Calculated properties

| Compound | Space group | System | Method | Remark | Result | experiment |
|---|---|---|---|---|---|---|
| Fe₂Ga | P-3m1, #164 | - | RPA@PBEsol | doubtful: it includes the strain energy of another functional's geometry | energy of formation -0.15 eV per atom | - |
| CaCu₆As₂ | P4/mmm, #123 | - | DFT-r2SCAN | - | energy of formation -0.29 eV per atom | - |
| La₂Pt₅Si₂ | P4/mmm, #123 | at the lattice parameters of Y₂Pt₅Si₂ | WC | doubtful | density of states within about 0.2 eV of the Fermi level 0.504 states/eV per atom | - |
| CeLi₂In | P4/mmm, #123 | strained +1.5% in shear between [001] and [100] | PET-OMat-S (machine-learned potential) | doubtful: it relaxed to a cell whose proportions differ from the given one's by over 8% | energy relative to the unstrained cell 0.493 meV/atom; shear stress 0.463 GPa | - |
| LiAlSe₂ | I-42d, #122 | uniaxially strained by -2.4% along [100] | DD-RSH-CAM | - | computed smallest direct gap 4.596 eV | unstrained LiAlSe2 (Pna21): band gap 3.6 eV (powder, optical band gap) |
| Ac₂SiI₂ | P-3m1, #164 | (0001) plane strained biaxially by +2%, remaining dimensions unchanged | rMS-RPBEl | - | computed band gap 0.61 eV | - |
| KHfS2 | R-3m | - | DFT-r2SCAN | - | elastic Debye temperature 328.4 K | - |
| Kr | Fm-3m | at 6 GPa | PBEsol+D3 | - | mean electron mass 0.34 electron masses | Kr (solid, Fm-3m) at ambient pressure: electron mass 0.5 m_e (from Wannier series of methyl iodide impurity, impurity absorption spectra) |
| In₂O₃ | Cmcm, #63 | - | TPSS | doubtful: it includes the strain energy of another functional's geometry | energy of formation -1.49 eV per atom | In2O3 (cubic, Ia-3): formation enthalpy -925.79 kJ/mol, or -1.919 eV/atom (298.15 K) |
| HfZr₂TiN₄ | Pmmm, #47 | - | DFT-PBEsol | - | volume 11.2 Å³ per atom | - |
| Sc₅GaTe₄ | I4/m, #87 | pressure: 2 GPa | DFT (LDA) | - | density of states within about 0.2 eV of the Fermi level 0.517 states/eV per atom | - |
| Hg₃GeO₄ | P1, #1 | (100) plane strained biaxially by +1.5%, remaining dimensions unchanged | HSE06+D3(BJ) | - | computed smallest direct gap 3.152 eV | - |
| Co₄AgCu | Amm2, #38 | - | HISS | - | density of states within about 0.2 eV of the Fermi level 0.324 states/eV per atom; spin polarisation near the Fermi level -26.03 %; largest spin moment on one atom 2.007 μB | - |
| Ga₂AlAs₂Sb | P3m1, #156 | - | WC | - | energy of formation -0.24 eV per atom | - |
| Pb₅Bi₂OSe | P4/mmm, #123 | - | DFT-r2SCAN | - | density 9.501 g/cm³; mean distance to the nearest neighbour 2.850 Å; lattice constant a 4.856 Å; lattice constant c 11.48 Å; mean distance from the Pb site to its first shell of neighbours 2.963 Å | - |
| MoNb₂C | Cmcm, #63 | - | DFT-PBEsol | - | volume 13.7 Å³ per atom | - |